[r2SCAN meta-GGA] SrLaCuCoO5 (Pmm2): cell volume per atom = 12.6 Å³/atom
[r²SCAN+U+rVV10] V2F7 (Pna21): maximum altermagnetic spin splitting = 0.10 eV, average altermagnetic spin splitting = 0.016 eV, energy of the lowest non-altermagnetic order relative to the lowest altermagnetic order = 0.2 meV per magnetic atom
[DFT (PBE)] NaVSe2 (P2/c): cell volume per atom = 21.0 Å³/atom
[HSE06 hybrid DFT] LaOF (Pnma): calculated band-gap energy = 6.11 eV
[r2SCAN meta-GGA] KCr2H7 (Amm2): theoretical density = 2.32 g/cm3, E_compound − E_competing phases = 40 meV atom⁻¹, atomisation energy per atom = 2.51 eV atom⁻¹
[r²SCAN+U+rVV10] Fe2(OH)2F4·3H2O (C2): calculated lowest direct bandgap = 2.81 eV
[HSE06 hybrid DFT] CsK2Zn3As3 (P63/mcm): calculated lowest direct bandgap = 1.16 eV
[r²SCANh] Y4CdS7 (Cm): magnetic moment per atom = 0.00 μB/atom
[DFT (PBE)] half-Heusler TiPtSn (F-43m): theoretical density = 9.93 g/cm3, E_compound − E_competing phases = -181 meV atom⁻¹, atomisation energy per atom = 5.49 eV atom⁻¹
[r²SCAN+rVV10] Ba3BAs3 (P63/m): formation energy from the elements = -0.93 eV atom⁻¹
[r²SCAN+rVV10] UO2Br (Cmcm): formation energy from the elements = -2.95 eV atom⁻¹
[r²SCAN fit to orders] KNiCrF6 (F-43m), transition: Curie: paramagnetic Curie temperature θ_p by total-energy mapping of magnetic orders = 164 K, spin-wave bandwidth (total-energy mapping method) = 77 meV, spin stiffness D (fit to magnetic orderings) = 78 meV Å²
[r2SCAN meta-GGA] Cu4TiTe4 (P-43m): formation energy from the elements = -0.34 eV atom⁻¹
[r²SCANh] Tl3SbS3 (R3m): calculated band-gap energy = 2.26 eV; vs experimental value: band gap = 1.48 eV (direct)
[r2SCAN meta-GGA] Fe2S3 (C2/m): magnetic moment per atom = 0.00 μB/atom
[HSE06 hybrid DFT] SrSnS3 (Pnma): calculated lowest direct bandgap = 1.92 eV
[r²SCAN+rVV10] CuCrZrSe4 (P4122): theoretical density = 5.75 g/cm3, E_compound − E_competing phases = 4 meV atom⁻¹, atomisation energy per atom = 4.55 eV atom⁻¹
[r2SCAN meta-GGA] Ag3VTe4 (P-43m): formation energy from the elements = -0.20 eV atom⁻¹
[HSE06 hybrid DFT] TlAg5Se3 (P4/nbm): calculated band-gap energy = 0.25 eV
[r²SCAN+U] CoO2 (I41/amd): magnetic moment per atom = 0.00 μB/atom
[r2SCAN meta-GGA] CoOs3Ir6 (P4/nmm): maximum local magnetic moment = 2.01 μ_B, spontaneous magnetization = 0.20 T, absolute DOS spin polarization at E_F = 10 %, FM stabilisation energy against the most favourable competing order = 1 meV per magnetic atom
[r²SCAN+U] Mn2TaO6 (P42nm): magnetic moment per atom = 0.78 μB/atom
[HSE06 hybrid DFT] LaYbAlO4 (I4mm): calculated band-gap energy = 0.99 eV
[DFT (PBE)] TaS2Cl2 (C2/m): magnetic moment per atom = 0.00 μB/atom
[r²SCAN+U] RaBaFe4O8 (P312): calculated lowest direct bandgap = 3.72 eV
[the RPA on formation and cohesion (on PBEsol's orbitals)] Y2InGe2 (P4/mbm) (remark: from fcc In): random-phase-approximation (RPA) formation energy = -0.78 eV atom⁻¹
[r2SCAN meta-GGA] YCd4O(BO3)3 (Cm): formation energy from the elements = -2.25 eV atom⁻¹
[r2SCAN meta-GGA] AgOsO3 (R-3c): theoretical density = 10.18 g/cm3, E_compound − E_competing phases = 100 meV atom⁻¹, atomisation energy per atom = 4.65 eV atom⁻¹
[r²SCAN+rVV10] CsV2F7 (Cmcm): maximum local magnetic moment = 1.61 μ_B, spontaneous magnetization = 0.00 T, FM stabilisation energy against the most favourable competing order = -18 meV per magnetic atom
[r²SCAN+U+rVV10] CsTi2Cl7 (I41/amd): cell volume per atom = 25.8 Å³/atom; vs experimental value: CsTi2Cl7 (P2/c): volume = 26.16 Å³/atom (diffraction)
[r2SCAN meta-GGA] TiZn (P4/mmm): theoretical density = 6.13 g/cm3, atomisation energy per atom = 3.34 eV atom⁻¹, electronic DOS g(E_F) = 0.48 per eV per atom
[r²SCAN+rVV10] HgBO2 (P-1): magnetic moment per atom = 0.00 μB/atom